formula, space group, case, method, result, experiment
InGa3Al2Sb6, P3m1, "Hg substituting for Al (site 1 of 2), 16.7% Hg", r²SCAN, cell length a 4.382 Å; unit cell dimension c 21.84 Å; mean dopant–neighbour distance over the 4 closest atoms 2.785 Å; atomic volume change ΔΩ/Ω0 0.503 %, -
cubic BiLi3, -, "S_Bi, substituted fraction x = 1/8", AM05, computed largest Eg near the Fermi energy 0.258 eV; computed energy gap between occupied and unoccupied states 0.000 eV, undoped BiLi3 (Fm-3m): band gap 0.7 eV (thermal gap)
orthorhombic ordered Hf0.5Zr0.5O2(100) surface, Pmmn, 3.6 Å thin film, r2SCAN+D3(BJ), E_surf 1.26 J/m^2, -
α-PbO2-type SnO2(100) surface, -, 7.1 Å thin film, r²SCAN, computed VBM–CBM gap 1.83 eV, "SnO2 (Pbcn): band gap 3.79 eV (film, (100) face, optical transmittance)"